Computed values

With PBE, we obtain for the (100) facet of MgCoO2 (space group Pmn21, #31) (4.9 Å film) (remark: not the ground state) an ionization potential of 3.9 eV. With LDA, we obtain for a two-dimensional structure of Sn2AsBr (space group Pmn21, #31) (2 layers) an ionization potential of 5.1 eV. With PBEsol, we obtain for the (11-20) facet of CdHgS2 (space group R3m, #160) (8.4 Å film) an ionization potential of 5.8 eV. With HSE06@PBE, we obtain for the (010) facet of LaYO3 (space group C2/m, #12) (5.7 Å film) an ionization potential of 5.0 eV. Calculations on the (11-20) facet of HgMg3S2Te2 (space group P3m1, #156) (10.8 Å film) with WC yield an ionization potential of 5.3 eV. Calculations on the (001) surface of InSe (space group Pnnm) (6.2 Å film) with HSE06@PBE yield an ionization potential of 5.8 eV. With PW91, we obtain for the (010) facet of Ta2AsP (space group Imm2, #44) (3.4 Å film) an ionization potential of 4.8 eV. Calculations on the (001) facet of InCl (space group Cmcm, #63) (9.0 Å film) with r²SCAN yield an ionization potential of 5.4 eV. Calculations on a two-dimensional structure of BN with LDA yield an ionization potential of 6.2 eV. With PBE, we obtain for the (111) surface of Cu2O (space group Pn-3m) (9.8 Å film) an ionization potential of 4.8 eV. As measured, it has an ionisation energy of 5.78 eV ((111) face, 90 K, 6 eV laser photoemission). With PBE+D2, we obtain for a two-dimensional structure of InGaS2 (space group P3m1, #156) (2 layers) an ionization potential of 6.2 eV. Calculations on a two-dimensional structure of Mo2S3Se (space group C2/m, #12) (1 layer) with PBE0@PBE (remark: doubtful) yield an ionization potential of 6.1 eV. Calculations on the (11-20) facet of ZnZrO3 (space group R3c, #161) (7.9 Å film) with LDA yield an ionization potential of 6.5 eV. Calculations on a two-dimensional structure of Sb2Te2S with LDA yield an ionization potential of 5.1 eV. Calculations on the (0001) facet of Zn2Ti3O8 (space group R-3m, #166) (4.7 Å film) with LDA yield an ionization potential of 6.8 eV. With HSEsol, we obtain for the (111) surface of vacancy-ordered double perovskite Rb2PdCl6 (space group Fm-3m) (5.7 Å film) an ionization potential of 7.7 eV. Calculations on a two-dimensional structure of alpha-PtO2 (space group P63mc, #186) (2 layers) with vdW-DF-cx yield an ionization potential of 7.1 eV. Calculations on the (10-10) facet of InGa5As6 (space group P31m, #157) (12.1 Å film) with HSE06@PBE yield an ionization potential of 5.4 eV. With LDA, we obtain for a two-dimensional structure of alpha-GeSe (3 layers) an ionization potential of 4.5 eV. Experiment gives GeSe (orthorhombic layered, Pnma) an ionisation energy of 5.48 eV (XPS). Calculations on the (11-20) surface of α-LiGaO2 (space group R-3m) (7.3 Å film) with PBE yield an ionization potential of 5.8 eV. With PBE+D3(BJ), we obtain for a sheet of gray As (space group R-3m) (1 layer) an ionization potential of 5.3 eV. With PBE, we obtain for a neutral hafnium vacancy in a sheet of HfSSe (36-atom cell) an ionization potential of 6.2 eV. With LDA, we obtain for a sheet of 3R-MoS2 (space group R3m) (5 layers) (remark: doubtful) an ionization potential of 5.4 eV. In the lab, MoS2 (2H monolayer, P63/mmc) shows an ionisation energy of 6.02 eV (monolayer, UPS). With LDA, we obtain for a two-dimensional structure of α-GeS (1 layer) an ionization potential of 4.7 eV. In the lab, GeS (orthorhombic (GeS-type, Pnma)) shows an ionisation energy of 5.7 eV (photoemission). With PBEsol+D3(BJ), we obtain for a two-dimensional structure of LiBiBr4 (space group C2/m, #12) (2 layers) an ionization potential of 7.0 eV. With PBEsol, we obtain for the (100) facet of LiAg2Br3 (space group Cmmm, #65) (8.4 Å film) an ionization potential of 5.0 eV. Calculations on the (110) surface of Si2N2O (space group Cmc21) (14.2 Å film) with PBE+D3(BJ) yield an ionization potential of 6.7 eV. With PBEsol, we obtain for the (110) facet of ThCl4 (space group I41/amd, #141) (9.0 Å film) an ionization potential of 8.2 eV. Calculations on the (11-20) facet of Ga3Al2As5 (space group R3m, #160) (8.1 Å film) with PBE yield an ionization potential of 5.1 eV. Calculations on a two-dimensional structure of WSTe with r²SCAN (remark: doubtful) yield an ionization potential of 5.8 eV. Calculations on the (010) facet of SrCaH4 (space group Pmc21, #26) (6.9 Å film) with BLYP+D3(BJ) yield an ionization potential of 3.7 eV. Calculations on a two-dimensional structure of In4BrCl3 with rSCAN yield an ionization potential of 5.3 eV.